1. MnFe3PtNi (Pm): MACE-MPA-0 (machine-learned potential) atomic volume 13 Å³/atom
2. BTe (P-3m1): rev-vdW-DF2 atomic volume 21 Å³/atom
3. Cr3Co (Pm-3n): OFR2 (remark: doubtful) atomic volume 11 Å³/atom
4. post-perovskite MgGeO3 (Cmcm), +0.5% biaxial strain in the (001) plane: PET-OMAD-S (machine-learned potential) atomic volume 9 Å³/atom; vs measured: unstrained MgGeO3 (C2/c): volume = 10.88 Å³/atom (293 K, diffraction)
5. V11Mo (Immm), +0.75% uniaxial strain along [010]: GGA-PBEsol atomic volume 13 Å³/atom
6. MgCu3S3Te (P3m1): PET-OMat-S (machine-learned potential) atomic volume 21 Å³/atom
7. La6GeBi2 (Amm2): SevenNet-0 (machine-learned potential) (remark: doubtful) atomic volume 34 Å³/atom
8. Zr2TiWN4 (C2/m), -0.5% biaxial strain in the (100) plane: GGA-PBEsol atomic volume 11 Å³/atom
9. Mg5ZnSe3Te3 (P3m1), +0.75% biaxial strain parallel to (11-20): BLYP atomic volume 32 Å³/atom
10. BaCdAsF (P4/nmm), +1.5% uniaxial strain along [001]: GGA-PBEsol atomic volume 23 Å³/atom
11. La2Zn5Ga3 (P-4m2): DFT-LDA atomic volume 18 Å³/atom
12. Ga4Al3PAs6 (R3m): GFN1-xTB (tight binding) atomic volume 23 Å³/atom